DFT results

When Au in Im-3m, cubic is calculated with PBEsol, the volume is 17.1 Å³/atom. When Au (Fm-3m) is measured, the volume is 16.88 Å³/atom (293 K, diffraction).
We ran PET-MAD-S 1.6 (machine-learned potential) on half-Heusler HfPdSn and found that its shear modulus (Hill average) is 61.27 GPa, its Young's modulus (Hill average) is 157.8 GPa, its elastic constant C11 is 188.3 GPa, its elastic constant C12 is 91.33 GPa, its elastic constant C44 is 71.67 GPa and its Poisson's ratio (Hill average) is 0.287.